DFT results

crystal & symmetry & case & method & remark & result & experiment \\
\hline
trigonal Zn$_2$CdSe$_3$ & No. 156 & - & PBEsol & doubtful & c-axis lattice thermal conductivity at 300 K 4.305 W m-1 K-1 & - \\
hexagonal Al$_2$AuAgO$_4$ & No. 187 & superlattice, 1/1 stacking & PBEsol & - & static dielectric constant 12 & - \\
wurtzite gallium mononitride & No. 186 & +1.2% [1-100] uniaxial strain & SOGGA11 & - & volume 11 Å3/atom & unstrained GaN (P63mc): volume 11.52 Å³/atom (diffraction) \\
AlN & Fm-3m & -3.6% biaxial strain in the (001) plane, other dimensions held & AM05 & without LO-TO splitting & ω$_{max}$(Γ) 613 cm-1 & AlN (F-43m): highest zone-centre phonon 646 cm⁻¹ (film, infrared spectroscopic ellipsometry) \\